DFT results

Compound, Space group, Case, Theory, Result, experiment
Ba2PbTiO6, P4/mmm, at 8 GPa, PBE, theoretical minimum vertical band gap 0.566 eV, -
monoclinic barium bismuthate, "C2/m, no. 12", -, r2SCAN+D4, volume 16.5 Å^3/atom, volume 16.35 Å³/atom (diffraction)
Zn5Se4Te, "I-4m2, no. 119", "+2% biaxial strain parallel to (100), zero out-of-plane strain", SevenNet-0 (machine-learned potential), strain energy per atom 7.338 meV per atom; direction-averaged in-plane stress σip (positive for tension) 2.264 GPa, -
AuGaBr4, -, "sheet, on the lattice of AgGaBr4", HSE06, VBM depth below vacuum 6.38 eV, -